Simulation summary

Crystal; Symmetry; Case; Theory; Remark; Result; experiment
ruthenium(IV) oxide; P42/mnm; Co incorporated on the Ru sublattice (Co_Ru), x_Co = 25%; AM05; -; density of states within about 0.4 eV of the Fermi level 0.600 states/eV per atom; -
Ni6In2BiSb; P-6m2; neutral C interstitial defect (C_i), supercell of 30 atoms; DFT-LDA; -; density of states within about 0.4 eV of the Fermi level 0.583 states/eV per atom; -
RuFeP4(110); P2/m; 4.9-Å-thick slab; r²SCAN+rVV10; -; surface energy 1.19 J/m²; -
RhPt2Zn4; I4/mmm; neutral interstitial Pt (Pt_i), 28-atom cell, μi = μi(pure element); r2SCAN meta-GGA; -; defect formation energy -0.84 eV; -
Ca2Au3Ga4Al; P-4m2; neutral Ca-site vacancy (V_Ca), supercell of 30 atoms; GGA-PBEsol; -; density of states within about 0.4 eV of the Fermi level 0.433 states/eV per atom; -
W2S3Te; P2/m; 2D sheet, number of layers: 2; rVV10; doubtful; mean electron mass 0.60 electron masses; -
Zr2SSe2Te; Cm; 2D sheet, number of layers: 2; r²SCAN+D3(BJ); doubtful; electron affinity 5.15 eV; -
aluminum oxide; P63/mmc; -; MACE-MPA-0 (machine-learned potential); -; volume 9.3 Å³ per atom; Al2O3 (R-3c): volume = 8.47 Å³/atom (300 K, diffraction)
Co3Ni; P63/mmc; -; HISS; doubtful: the cells may be in different spin or electronic states, so their differences needn't come from the stated change; "density of states within about 0.2 eV of the Fermi level 0.263 states/eV per atom; spin polarisation near the Fermi level -27.28 %; largest spin moment on one atom 2.100 μB"; -
Ta2Ti4SnPb; C2; -; HSE06 hybrid DFT; -; density of states within about 0.4 eV of the Fermi level 0.939 states/eV per atom; -
Mg3Ga; Pmmn; -; r2SCAN meta-GGA; doubtful; density of states within about 0.4 eV of the Fermi level 0.362 states/eV per atom; -
AcFBrI; R3m; 2D sheet, number of layers: 3; r²SCAN+D3(BJ); -; hole mass (harmonic mean over directions) 0.750 m_e; -
HfMoSn2Se8; C2/m; -; PBEsol+DMFT; -; "largest lasting moment of a d shell in the paramagnet 1.288 μB; largest instantaneous moment of a d shell 2.144 μB; mass enhancement of the quasiparticles 1.921"; -
In6AlP6As; R3m; neutral In-site vacancy (V_In) (site 4 of 6), supercell of 42 atoms; r2SCAN meta-GGA; -; "mean outward shift of the defect site's first shell of neighbours -0.119 Å; largest shift of a host atom 0.193 Å"; -
Sr2PtNiO6; R-3; Na incorporated on the Sr sublattice (Na_Sr), 1/6 substitution; HSE06 hybrid DFT; doubtful: it includes the strain energy of another functional's geometry; substitution energy 5.06 eV; -
MgSc2Au2; P4/mbm; -; MS-B86bl; doubtful: it includes the strain energy of another functional's geometry; energy of formation -0.79 eV per atom; -
Sc4AlAs3Se3; Pmm2; -; r2SCAN meta-GGA; -; mean electron mass 1.40 electron masses; -
PtPd6Ag; Fm-3m; Fe substituting for Pd, 1 in 24; r2SCAN meta-GGA; -; "lattice constant a 7.856 Å; mean distance from the doped site to its 12 nearest neighbours 2.741 Å; change in volume per atom -0.258 %"; -
Ca2Pd2Cu; -; (100) slab, thickness: approx. 7 Å, indexing: ordered cell, substitution: Mg for outermost Ca; r2SCAN meta-GGA; -; work function 4.07 eV; -
nickel trialuminide; Pnma; Fe incorporated on the Al sublattice (Fe_Al) (3-fold site), x_Fe = 2.08%; GGA-PBEsol; -; "density of states within about 0.4 eV of the Fermi level 0.333 states/eV per atom; spin polarisation near the Fermi level -5.00 %; net spin moment of the cell 2.041 μB; largest spin moment on one atom 1.938 μB"; -
InGaSe3; C2/m; 2D sheet, 1L; EV93; -; ionization potential 5.92 eV; -
TiNbMo4(010); Cmmm; 14.3-Å-thick slab; DFT-LDA; doubtful; density of states within about 0.2 eV of the Fermi level 1.190 states/eV per atom; -
ZrGeSeTe3; Cmc21; 2D sheet, number of layers: 2; rVV10; -; cleavage energy 0.46 J/m²; -
TaRhCu4; F-43m; -; MACE-MPA-0 (machine-learned potential); -; "Poisson's ratio (Hill average) 0.313; longitudinal speed of sound in a polycrystal 5.188 km/s; transverse speed of sound in a polycrystal 2.708 km/s; elastic Debye temperature 385.9 K"; -
Rh7Al; Fm-3m; neutral Al vacancy, 32-atom cell, Al-rich; GGA-PBEsol; -; defect formation energy 3.92 eV; -
Y2ZrIr3(10-10); P63/mmc; 4.9-Å-thick slab; r²SCAN+SOC; -; calculated band gap 0.00 eV; -
Mg2Sc3Cu; P4/mmm; Pb substituting for Mg, 1 in 8; r2SCAN meta-GGA; -; density of states within about 0.4 eV of the Fermi level 0.839 states/eV per atom; -
V3WAl2C2; P3m1; neutral W-on-Al antisite (next to 6 Al and 6 V), 32-atom cell; r²SCAN+SOC; -; density of states within about 0.4 eV of the Fermi level 0.554 states/eV per atom; -
ScTi2Ga4; I4/mmm; (101) surface, 8.3 Å film; r²SCAN+SOC; doubtful: it includes the strain energy of another functional's geometry; surface energy 1.51 J/m²; -
LiSeAsS; Pm; -; r2SCAN meta-GGA; -; "calculated widest gap near the Fermi level 0.412 eV; calculated gap between filled and empty levels 0.412 eV"; -
Mo4Cr; I4/m; -; r²SCAN+rVV10; -; density of states within about 0.2 eV of the Fermi level 0.615 states/eV per atom; -
Ni3ZnAl2; P4/mmm; -; r²SCAN-L; doubtful: it includes the strain energy of another functional's geometry; energy of formation -0.53 eV per atom; -